DFT results

- KSbSe<sub>6</sub>Zr<sub>2</sub> [P-31m]: DFT-r2SCAN modulus of rigidity (G) 13 GPa, E 33 GPa
- H<sub>3</sub>Mg<sub>2</sub>NO<sub>6</sub> [P2<sub>1</sub>]: r²SCAN+rVV10 modulus of rigidity (G) 21 GPa, E 53 GPa
- chalcopyrite cadmium germanium phosphide [I-42d]: DFT-r2SCAN modulus of rigidity (G) 39 GPa, E 99 GPa
- Li2MgGa4 [P63/mmc]: DFT-r2SCAN modulus of rigidity (G) 30 GPa, E 76 GPa
- C40 tantalum disilicide: DFT-r2SCAN modulus of rigidity (G) 157 GPa, E 373 GPa; vs expt.: shear modulus = 151 GPa (295 K, resonant ultrasound spectroscopy), Young's modulus = 359 GPa (295 K, resonant ultrasound spectroscopy)
- Ca<sub>5</sub>Sb<sub>2</sub>Te<sub>2</sub> [Cmce]: r²SCAN+rVV10 modulus of rigidity (G) 24 GPa, E 61 GPa
- AlLu<sub>3</sub>O<sub>6</sub> [Ia-3]: DFT-r2SCAN modulus of rigidity (G) 80 GPa, E 207 GPa
- CaCrO<sub>12</sub>P<sub>3</sub>Ti [R3c]: r²SCAN+U modulus of rigidity (G) 66 GPa, E 172 GPa
- F<sub>3</sub>Mg<sub>2</sub>NbO<sub>2</sub> [Imm2]: DFT-r2SCAN modulus of rigidity (G) 82 GPa, E 203 GPa
- AsScSe<sub>3</sub> [Pnma]: r²SCAN+rVV10 modulus of rigidity (G) 22 GPa, E 52 GPa
- Co<sub>3</sub>GaNi<sub>12</sub> [Im-3m]: DFT-r2SCAN modulus of rigidity (G) 97 GPa, E 254 GPa
- Be<sub>3</sub>O<sub>4</sub>Sr [P-62c]: DFT-r2SCAN modulus of rigidity (G) 85 GPa, E 214 GPa
- BGaZr<sub>3</sub> [Pm-3m]: DFT-r2SCAN modulus of rigidity (G) 84.4 GPa, E 205 GPa
- Cu<sub>2</sub>O<sub>5</sub>Ti<sub>2</sub> [C2/m]: r²SCAN+U modulus of rigidity (G) 48 GPa, E 125 GPa
- La8Ti2Nb2W12O51 [P-3]: DFT-r2SCAN modulus of rigidity (G) 97 GPa, E 251 GPa
- AlF<sub>6</sub>Ga [R-3]: DFT-r2SCAN modulus of rigidity (G) 59 GPa, E 123 GPa
- DyGaZn [P6<sub>3</sub>/mmc]: DFT-r2SCAN modulus of rigidity (G) 60 GPa, E 144 GPa
- Cs<sub>3</sub>CuO<sub>3</sub> [P2<sub>1</sub>/c]: r²SCAN+U modulus of rigidity (G) 10 GPa, E 27 GPa
- ZnO [F-43m]: DFT-r2SCAN modulus of rigidity (G) 41 GPa, E 113 GPa; vs expt.: ZnO (P63mc): Young's modulus = 123.5 GPa (bulk reference value, conventional grain size); ZnO (zincite, P63mc): shear modulus = 46.3 GPa (single crystal, 298 K, constant electric field)
- Au<sub>4</sub>CuSn [R3]: DFT-r2SCAN modulus of rigidity (G) 18 GPa, E 50 GPa
- GeMg<sub>2</sub>S<sub>4</sub> [Imma]: r²SCAN+rVV10 modulus of rigidity (G) 29 GPa, E 77 GPa
- In<sub>4</sub>RaSe<sub>7</sub> [Pc]: DFT-r2SCAN modulus of rigidity (G) 10 GPa, E 27 GPa
- Fe<sub>2</sub>O<sub>4</sub>Pb [Pnma]: r²SCAN+U modulus of rigidity (G) 75 GPa, E 196 GPa
- NiV2O6 [P21/c]: DFT-r2SCAN modulus of rigidity (G) 62 GPa, E 160 GPa
- bismuth copper oxyselenide (BiCuOSe) [P4/nmm]: r²SCAN+rVV10 modulus of rigidity (G) 37 GPa, E 97 GPa; vs expt.: Young's modulus = 78.8 GPa (powder, 300 K)
- HfMgPt<sub>2</sub>Sb<sub>2</sub> [I-42d]: DFT-r2SCAN modulus of rigidity (G) 57 GPa, E 148 GPa
- LiN<sub>3</sub>Ti<sub>2</sub> [Immm]: DFT-r2SCAN modulus of rigidity (G) 151.9 GPa, E 370 GPa
- GeO<sub>6</sub>TaY [P312]: DFT-r2SCAN modulus of rigidity (G) 79 GPa, E 205 GPa
- H<sub>4</sub>K<sub>2</sub>Mg [I4/mmm]: r²SCAN+rVV10 modulus of rigidity (G) 19 GPa, E 46 GPa
- tetravanadium heptoxide (V<sub>4</sub>O<sub>7</sub>) [P-1]: r²SCAN+U modulus of rigidity (G) 93 GPa, E 243 GPa
- HfTa7Ge8As7Se [Pm]: DFT-r2SCAN modulus of rigidity (G) 101 GPa, E 248 GPa
- Li12Ca2La2Te3 [P4/nmm]: DFT-PBEsol modulus of rigidity (G) 13 GPa, E 33 GPa